Simulation summary

crystal & symmetry & system & theory & remark & result & observed \\
\hline
Al3P2Bi & P-4m2, no. 115 & lattice fixed to that of Al3P2Sb & PBEsol & doubtful: the gap is so narrow that the bands may be crossed or inverted & computed energy gap 0.02 eV & - \\
Nb3Mo & Cmcm & - & HSE06 & - & computed energy gap 0.00 eV & - \\
Ta2SiC & P6_3/mmc, no. 194 & - & r2SCAN & - & E_form -0.59 eV atom⁻¹ & - \\
GeSi4C5 & I-4, no. 82 & - & r2SCAN & - & computed energy gap 1.82 eV & - \\
BiZn2Pb2SbF2 & P4mm, no. 99 & - & PBEsol & - & E_form -0.79 eV atom⁻¹ & - \\
Ti5Si & Cmmm, no. 65 & - & HSE06 & - & mean atomic volume 16.1 Å³/atom & - \\
Rh2IrSi2 & C2/m, no. 12 & - & AM05 & doubtful: it includes the strain energy of another functional's geometry & ΔH_mix relative to Ir3Si2 (P-3m1) and Rh3Si2 (P-3m1) 8.462 meV per atom & - \\
Bi2Lu3SbO6 & C2/m, no. 12 & - & optB86b-vdW & doubtful: it includes the strain energy of another functional's geometry & ΔH_mix relative to LuBiO2 (R-3m) and LuSbO2 (R-3m) 0.751 meV per atom & - \\
MgCa2BaSi2O8 & P-3, no. 147 & - & rigid-ion Morse (force field) & - & lowest optical-branch frequency at the BZ center (negative for an imaginary mode) 99.17 cm⁻¹ & - \\
Sn2Pb3S3Se2 & R3m, no. 160 & at a pressure of 2 GPa & PBEsol & - & lowest optical-branch frequency at the BZ center (negative for an imaginary mode) 37.79 cm⁻¹ & - \\
Sr2PbSnO & P4/mmm & - & r2SCAN & - & D_calc 6.513 g/cm3; ⟨d_NN⟩ 2.752 Å; unit-cell edge length a 5.075 Å; c-axis lattice parameter 5.120 Å; mean Sr–neighbor distance (2 nearest neighbors) 2.537 Å; mean Pb–neighbor distance (2 nearest neighbors) 2.560 Å & - \\
BaCu2S2 & I41/amd & - & r2SCAN & - & lowest optical-branch frequency at the BZ center (negative for an imaginary mode) 31.49 cm⁻¹; mean clamped-ion dielectric constant 5.363; orientationally averaged refractive index in the long-wavelength limit 2.316 & - \\
Al4HgSb4S & R3m, no. 160 & - & r2SCAN & - & effective mass of electrons 0.13 m_0 & - \\
GaAuAg2F6 & C2/m, no. 12 & - & r2SCAN & - & lowest optical-branch frequency at the BZ center (negative for an imaginary mode) 53.49 cm⁻¹ & - \\
rock-salt AlN & - & at a pressure of 10 GPa & PBEsol & - & mean atomic volume 8.0 Å³/atom & AlN (P63mc) at ambient pressure: volume = 10.43 Å³/atom (diffraction) \\
Sr2Sc2O5 & C2/m & - & N12 & without LO-TO splitting & ω_max(Γ) 613 cm⁻¹ & - \\
BiNbTa4 & Amm2, no. 38 & - & SevenNet-l3i5 (machine-learned potential) & doubtful: it relaxed to a cell whose proportions differ from the given one's by over 8% & mean atomic volume 19.2 Å³/atom & - \\
hexagonal Gd2O3 & P-3m1, no. 164 & -3.6% (10-10) biaxial strain, out-of-plane dimension fixed & HSE06 & - & lowest optical-branch frequency at the BZ center (negative for an imaginary mode) 115.7 cm⁻¹ & - \\
cinnabar (HgS) & - & under biaxial strain of -0.8% in the (11-20) plane & PBEsol+D3 & - & lowest optical-branch frequency at the BZ center (negative for an imaginary mode) 46.71 cm⁻¹ & - \\
ZnTiZr4 & P4/mmm, no. 123 & - & LDA & - & mean atomic volume 19.1 Å³/atom & - \\
Cu3BaSi & R3m, no. 160 & - & PET-MAD-S 1.6 (machine-learned potential) & doubtful: the cell isn't fully relaxed & second-order elastic constant C11 102.7 GPa; second-order elastic constant C12 75.80 GPa; second-order elastic constant C13 48.14 GPa; second-order elastic constant C33 100.2 GPa; second-order elastic constant C44 -84.02 GPa & - \\
Al4NAs3 & Amm2, no. 38 & under biaxial strain of +3% in the (010) plane & HSEsol & - & lowest optical-branch frequency at the BZ center (negative for an imaginary mode) -146.3 cm⁻¹ & - \\
Si3CSn2 & Imm2, no. 44 & under biaxial strain of -0.75% in the (100) plane & mBEEF & - & DOS within ~0.2 eV of E_F 0.084 states/eV per atom & - \\
Zr2Hf2O & P-3m1, no. 164 & - & HISS & - & DOS within ~0.2 eV of E_F 0.475 states/eV per atom & - \\